Benchmark for double perovskite Ba2ErNbO6

Lattice constant a
- calculated, GGA-PBEsol: 8.385 Å
- experiment: 8.419 Å (experimental value quoted from Saines)
- experiment: 8.427 Å (cubic double perovskite)
- experiment: 8.41 Å (X-ray Rietveld refinement)